Computed values

With PBE+D3(BJ), we obtain for the (110) surface of CaGeN2 (I-42d) (7.7 Å film) an electron affinity (EA) of 2.47 eV.

With PET-OMAD-S (machine-learned potential), we obtain for the (110) surface of CaBi2 (Cmcm) (9.1 Å film) a surface energy of 0.53 J/m².

With DFT-PBEsol, we obtain for intermetallic Mg3Cu2Ag3 (C222) an electronic density of states near the Fermi level (within about 0.4 eV) of 0.281 states/eV per atom and an E_mix (ref. Mg3Cu5 and Mg3Ag5, both C222) of 23.26 meV per atom.

Calculations on a neutral vacancy on the Zn sublattice (VZn) in magnesium zinc oxide Mg5ZnO6 (Amm2) (48-atom supercell, referenced to the pure elements) with optB86b-vdW (remark: doubtful: it includes the strain energy of another functional's geometry) yield an E_f of 4.88 eV.

Calculations on the (100) face of Mg2N4SiSn (I-4) (9.4 Å thick layer) with DFT-PBEsol yield a nearest-neighbor distance averaged over all atoms of 1.865 angstrom, a film thickness measured between the outermost atomic centers of 8.612 angstrom and a minimum nearest-neighbour distance of 1.725 angstrom.

With optB88-vdW, we obtain for Re on the Mo site (ReMo) in ordered W0.5Mo0.5S2 (Pmma) (1 in every 4 substituted) a calculated largest gap near EF of 0.489 eV and a calculated HOMO-LUMO energy gap ΔEHL of 0.000 eV. When undoped W0.5Mo0.5S2 (alloy, P63/mmc) is measured, the band gap is 1.4 eV (photoluminescence at ambient conditions).

With DFT-PBE, we obtain for the (10-10) face of wurtzite indium monophosphide (P63mc) (14.5 Å thick layer) a surface energy of 0.51 J/m². Measurements on InP (F-43m) find a surface energy of 0.86 J/m² ((110) face, fracture surface energy).

With PET-OMat-S (machine-learned potential), we obtain for the (11-20) face of intermetallic MnCo (P-6m2) (7.3 Å thick layer) a surface energy of 2.77 J/m².

Calculations on ordered AlP0.4As0.6 (R3m) with SevenNet-0 (machine-learned potential) yield a B0 of 77 GPa.

With DFT-PBEsol, we obtain for ordered Si0.5Sn0.5 (Cm) an average nearest-neighbor distance around Sn (CN = 4) of 2.666 angstrom.

Calculations on the sodium silver indium sulfide Na2AgIn3S6 (C2/m) with DFT-PBEsol yield a mean atomic volume of 20.1 Å3/atom.

Calculations on Pb substituting for Ta (site 2 of 2) in Ta3NbC4 (Cmmm) (1 in 12) with DFT-PBEsol yield an electronic density of states near the Fermi level (within about 0.4 eV) of 0.332 states/eV per atom.

Calculations on a two-dimensional structure of ordered Sn0.5Ge0.5Se (P21/m) (4-layer) with HSE06@PBE yield a valence band maximum below the vacuum level of 4.90 eV.

Calculations on Si on the P site (SiP) (site 4 of 5) in AsB6P5 (Cm) (1 in every 15 substituted) with TPSS (remark: doubtful: it includes the strain energy of another functional's geometry) yield a substitution energy of 1.57 eV.

With DFT (r2SCAN), we obtain for the (10-10) face of w-boron nitride (4.4 Å thick layer) an electron affinity (EA) of 0.85 eV. When BN (cubic, F-43m) is measured, the electron affinity is -0.3 eV.

With DFT-PBE, we obtain for a neutral interstitial H atom (H_i) in intermetallic In6Al (C2/m) (simulation box of 35 atoms) an electronic density of states near the Fermi level (within about 0.4 eV) of 0.439 states/eV per atom.

Calculations on the (100) surface of MnP-type PdSi (Pnma) (8.3 Å film) with DFT-PBEsol yield a surface energy of 1.80 J/m².

With DFT (r2SCAN), we obtain for PaBr4 (I41/amd) a magnetic moment per atom of 0.20 Bohr magnetons per atom.

With DFT (LDA), we obtain for rhombohedral LaAlO3 (R-3c) a unit-cell parameter a of 5.312 angstrom and a length of lattice vector c of 12.95 angstrom. Experiment gives LaAlO3 (R-3c) a = 3.792 Å (pseudocubic, 298 K, pseudocubic cell).

Calculations on the (010) surface of HfTa2NbO8 (Imm2) (10.5 Å film) with DFT-PBE yield a surface energy of 0.79 J/m².

Calculations on the (110) face of quaternary Heusler CoFeSiV (4.0 Å thick layer) with DFT-PBE yield a surface energy of 2.15 J/m².

Calculations on the strontium gallium tin hydride SrGaSnH (P3m1) with hybrid DFT (HSE06) yield a calculated largest gap near EF of 0.990 eV and a calculated HOMO-LUMO energy gap ΔEHL of 0.990 eV.

Calculations on the (11-20) surface of AgScS2 (R3m) (5.6 Å film) with MACE-MPA-0 (machine-learned potential) yield a surface energy of 0.54 J/m².

With DFT (r2SCAN), we obtain for CSi3 (Imm2) an electronic density of states near the Fermi level (within about 0.4 eV) of 0.105 states/eV per atom, a polycrystalline shear modulus in the Voigt-Reuss-Hill approximation of 95.59 GPa, an isotropic Young's modulus in the Voigt–Reuss–Hill (VRH) scheme of 232.3 GPa, an alloy formation energy referenced to the P63/mmc phases of silicon and carbon of 114.5 meV per atom, an isotropic Poisson ratio (VRH) of 0.215 and a Vickers hardness HV from an empirical formula of 14.43 GPa.

With AM05, we obtain for Hg on the Ga site (HgGa) (site 2 of 2) in ordered Ga0.75Al0.25As (P-4m2) (biaxial ε∥ = +1% on (001), doping level 1/12) (remark: doubtful: it includes the strain energy of another functional's geometry) a substitution energy of 0.98 eV.

With DFT (LDA), we obtain for a neutral vacancy on the O sublattice (VO) in rutile iridium(IV) oxide (24-atom simulation cell, Ir-rich chemical potentials) (remark: doubtful: it includes the strain energy of another functional's geometry) an E_f of 2.84 eV.

Calculations on neutral antisite Sn on the S sublattice (SnS) in GeSSeSn (R3m) (28-atom supercell, referenced to the pure elements) with PET-MAD-S 1.6 (machine-learned potential) (remark: doubtful: it relaxed to a cell whose proportions differ from the given one's by over 8%) yield an E_f of 2.10 eV.

With DFT-PBE, we obtain for BaSc4Si3 (P4/mmm) a unit-cell parameter a of 4.600 angstrom and a length of lattice vector c of 9.013 angstrom.

Calculations on M-type yttrium orthotantalate with DFT-PBE yield a calculated bandgap energy of 4.05 eV. In experiments on it, the optical gap is 5.0 eV (single crystal, absorption edge from Tauc plots of polarized transmittance).

Calculations on the (11-20) face of intermetallic AgCuAl3 (P3m1) (4.2 Å thick layer) with DFT (r2SCAN) yield a nearest-neighbor distance averaged over all atoms of 2.547 angstrom, a film thickness measured between the outermost atomic centers of 2.502 angstrom and a minimum nearest-neighbour distance of 2.506 angstrom.

With DFT-PBEsol, we obtain for Re on the W site (ReW) (site 1 of 2) in tungsten molybdenum chromium carbide W2MoCrC4 (Pmm2) (25% Re substitution) an electronic density of states near the Fermi level (within about 0.4 eV) of 0.208 states/eV per atom.

Calculations on ordered Sn0.25Si0.75 (P-4m2) with DFT-PBEsol yield an electronic density of states near the Fermi level (within about 0.4 eV) of 0.368 states/eV per atom, a directionally averaged bare plasma frequency of 9.334 eV, an in-plane Drude plasma frequency of 9.218 eV, an intraband plasma frequency ωp (E ∥ c) of 9.561 eV, a (ρλ)_avg over directions of 7.330 10⁻¹⁶ Ω m² and an ab-plane ρ × λ of 7.517 10⁻¹⁶ Ω m².